DFT results

compound, symmetry, case, functional, result, measured
SrP, #12, -, PET-OMAD-S (machine-learned potential), mean atomic volume 29.7 Å3/atom, SrP (P-62m): volume 28.14 Å³/atom (diffraction)
Ni5Co, #123, (001) in-plane biaxial strain of +1.5%, DFT (r2SCAN), net magnetic moment μ 0.92 Bohr magnetons per atom, -